Calculations on Ta-site vanadium (site 2 of 2) in S8 Se2 Ta2 W3 (No. 1) (1/4 substitution) with rVV10 yield a substitution energy of 0.60 eV.
With DFT (PBEsol), we obtain for Mg3Zn3Se4O2 (R32) a volume of 19.4 Å³/atom.
Calculations on a neutral vanadium-on-Ti antisite in N1 Ti1 V2 (No. 129) (32 atoms/cell) with DFT (r2SCAN) yield a mean outward shift of the defect site's first shell of neighbours of -0.007 Å and a largest shift of a host atom of 0.032 Å.
Calculations on a two-dimensional crystal of rhombohedral WS2 (2-layer-thick film) with TASK yield an electron affinity of 3.83 eV.
Calculations on a slab cut parallel to the (001) plane of As1 La5 P4 (≈11-Å-thick layer, film plane {110} in the underlying cubic frame) with vdW-DF-cx+U yield a theoretical band gap of 0.00 eV.
Calculations on Zn-site In (In_Zn) in As4 Ca3 Zn2 (No. 12) (1/8 substitution) with DFT (r2SCAN) yield a lattice constant a of 15.44 Å, a lattice constant b of 4.200 Å, a lattice constant c of 6.775 Å, a mean distance from the doped site to its 4 nearest neighbours of 2.660 Å and a change in volume per atom of 1.277 %.
Calculations on the (1 1 0) surface of Fe3 Ge1 (No. 225) (8.0-Å-thick slab) with PET-OMat-S (machine-learned potential) yield a surface energy of 1.76 J/m2.
With DFT (r2SCAN), we obtain for W-site Mn (Mn_W) in Al2 Mo5 W1 (No. 115) (1/4 substitution) a substitution energy of 0.81 eV.
With hybrid DFT (HSE06), we obtain for Ba1 Ge1 Ir1 (No. 129) a density of states within about 0.2 eV of the Fermi level of 0.556 states/eV per atom.
Calculations on Ba4 Hg1 O6 Zn1 (No. 9) with DFT (PBEsol) (remark: doubtful) yield a hole mass (harmonic mean over directions) of 2.633 m_e.
Calculations on a neutral Al vacancy (site 1 of 3) in Mn4FeAl5 (P4/mmm) (40-atom cell) with DFT (PBEsol) (remark: doubtful) yield a mean outward shift of the defect site's first shell of neighbours of -0.071 Å and a largest shift of a host atom of 0.120 Å.
With r²SCAN+rVV10, we obtain for the (11-20) surface of Al3 Ga1 N2 P2 (No. 156) (5.2-Å-thick slab) an electron affinity of 3.98 eV.
Calculations on the (10-10) surface of H1 Ni2 (No. 164) (10.9-Å-thick slab) with HSE12s yield a theoretical band gap of 0.00 eV.
With PET-OMat-S (machine-learned potential), we obtain for C substituting for Si in Zn2SiO4 (I-42d) (1 in 8) a substitution energy of 5.71 eV.
Calculations on the (0 1 0) surface of Hf3 Mo2 Pd1 (No. 65) (20.6-Å-thick slab) with DFT (PBEsol) yield a work function of 4.51 eV.
Calculations on the (10-10) surface of Cs2SnCl6 (P-3m1) (18.7 Å film) with DFT-LDA yield an electron affinity of 3.82 eV.
With r²SCAN+rVV10, we obtain for the (1 0 0) surface of Mo4 Nb1 (No. 87) (10.6-Å-thick slab) a theoretical band gap of 0.00 eV.
Calculations on Cl-site O (O_Cl) in rorisite (CaFCl) (No. 129) (+1.2% (001) epitaxial strain, dopant fraction 1/8) with DFT (PBEsol) yield a net spin moment of the cell of 1 μB and a largest spin moment on one atom of 0.899 μB.
With r²SCAN+rVV10, we obtain for melilite-type Ba2FeGe2O7 a largest spin moment on one atom of 3.439 μB.
Calculations on orthorhombic perovskite KMnF3 (No. 62) with DFT (r2SCAN) (remark: not the ground state) yield a largest spin moment on one atom of 4.428 μB. Experimentally, KMnF3 (Pnma) has an ordered moment of 4.8 μB (for Mn, 10 K, neutron powder diffraction).
With DFT (r2SCAN), we obtain for a neutral Se monovacancy (V_Se) (site 2 of 2) in Ge1 Sc4 Se2 Te1 (No. 10) (relative to the pure elements, supercell of 32 atoms) a defect formation energy of 4.37 eV.
With HSE12s, we obtain for the (11-20) surface of LaSF (P-6m2) (4.1 Å film) an electron affinity of 4.90 eV.
Calculations on the neutral vacancy (V_I) (site 1 of 4) in I (No. 5) (24 atoms/cell) with optPBE-vdW yield a net spin moment of the cell of 0.998 μB and a largest spin moment on one atom of 0.117 μB.
With DFT (PBEsol), we obtain for Fe1 Mo4 Nb5 (No. 123) a lattice constant a of 3.174 Å, a lattice constant c of 15.73 Å, a density of 9.472 g/cm³, a mean distance to the nearest neighbour of 2.733 Å and a shortest distance between two atoms of 2.691 Å.